Calculated properties

LDA run on monoclinic HfSSe (C2/m), free-standing 2D crystal, 1 layer thick (remark: doubtful: it includes the strain energy of another functional's geometry) finished: formation energy from the elements = -1.51 eV per atom
PBE+D3(BJ) run on WMoSSe3 (Pmn21), sheet, 1 layer finished: formation energy from the elements = -0.61 eV per atom
PET-OMat-S (machine-learned potential) run on monoclinic Pb2Sn4S3Se3 (Pm) finished: formation energy from the elements = -0.47 eV per atom
BLYP run on monoclinic CrMnB8 (C2/m) (remark: doubtful: it includes the strain energy of another functional's geometry) finished: formation energy from the elements = -0.21 eV per atom
PBEsol run on ZrTi2 (P6/mmm) finished: formation energy from the elements = 0.03 eV per atom
PET-OMat-S (machine-learned potential) run on monoclinic InGa4Al3Sb6As2 (Pm) finished: formation energy from the elements = -0.18 eV per atom
PBE run on Cu3In2AlO6 (C2/m) finished: formation energy from the elements = -1.42 eV per atom
PBE+D3(BJ) run on Bi5SbSe9, free-standing 2D crystal (remark: doubtful: it includes the strain energy of another functional's geometry) finished: formation energy from the elements = -0.31 eV per atom
r2SCAN+D3(BJ) run on InGaAl2Se5S (Pm) (remark: doubtful: it includes the strain energy of another functional's geometry) finished: formation energy from the elements = -0.82 eV per atom
rev-vdW-DF2 run on rhombohedral PdPtSTe (R3m), free-standing 2D crystal, 1 layer thick finished: formation energy from the elements = -0.11 eV per atom
MACE-MPA-0 (machine-learned potential) run on orthorhombic Ga2AsCl (Pmn21) (remark: doubtful: it relaxed to a cell whose proportions differ from the given one's by over 8%) finished: formation energy from the elements = -0.37 eV per atom
PBEsol run on HfZr2SeS5, free-standing 2D crystal finished: formation energy from the elements = -1.55 eV per atom
LDA run on B2 AlNi (remark: doubtful: it includes the strain energy of another functional's geometry) finished: formation energy from the elements = -0.70 eV per atom [measured: formation enthalpy = -120 kJ/mol (B2)]
PBE run on B2 RuTi finished: formation energy from the elements = -0.75 eV per atom [measured: formation enthalpy = -154 kJ/mol (by calorimetry)]
r2SCAN+D3(BJ) run on monoclinic Al5GaAs4Sb2 (Cm) (remark: doubtful: it includes the strain energy of another functional's geometry) finished: formation energy from the elements = -0.44 eV per atom
PBE run on AlGaTeSe, free-standing 2D crystal finished: formation energy from the elements = -0.50 eV per atom